Q: What does SevenNet-l3i5 (machine-learned potential) give for tetragonal Cd₂SeTe (space group #122)?
A: The V/N is 33.0 Å³/atom.

In experiments on PbO2 (P42/mnm), the volume is 13.87 Å³/atom (diffraction).
Q: What does PBEsol give for pyrite-type PbO₂?
A: The V/N is 12.9 Å³/atom.

Task: estimate the PBEsol result for tetragonal FePt₂ (space group #139).
Answer: V/N 14.0 Å³/atom

Task: estimate the PET-MAD-S 1.6 (machine-learned potential) result for CsK2Au2 (space group Cmc21).
Answer: V/N 38.8 Å³/atom